Computed values

Calculations on orthorhombic CrS3 (chromium trisulfide) (space group Pnnm) with r²SCAN yield a computed energy band gap of 1.0 eV.
Calculations on monoclinic NaAgHgO2 (space group Cc) with r2SCAN+rVV10 yield a computed energy band gap of 0.6 eV.
With HSE06, we obtain for monoclinic Li3BN2 (lithium boron nitride) (space group C2/m) a computed energy band gap of 4.3 eV.
Calculations on rhombohedral SrMg(CO3)2 (space group R32) with HSE06 yield a computed energy band gap of 6.8 eV.
With G0W0 with spin-orbit coupling, we obtain for tetragonal BaLa2Se4 (space group I-42d) a computed energy band gap of 3.0 eV.
Calculations on PdSeS (space group Cc) with HSE06 yield a computed energy band gap of 1.8 eV. In experiments on PdSeS (alloy, Pbca), the band gap is 0.65 eV.
Calculations on BaSr2WO6 (space group F-43m) with HSE06 yield a computed energy band gap of 4.2 eV.
With HSE06, we obtain for cubic BaBiScHfO6 (space group F-43m) a computed energy band gap of 2.1 eV.
Calculations on tetragonal W2Ge (space group I4/mcm) with r²SCAN yield a computed energy band gap of 0.0 eV.
With HSE06, we obtain for rhombohedral Ra3Nb2O8 (space group R-3m) a computed energy band gap of 5.8 eV.
With HSE06, we obtain for epsilon-ferric oxyhydroxide a computed energy band gap of 3.2 eV.
With HSE06 with spin-orbit coupling, we obtain for rhombohedral CaBi2Te4 (space group R-3m) a computed energy band gap of 0.0 eV.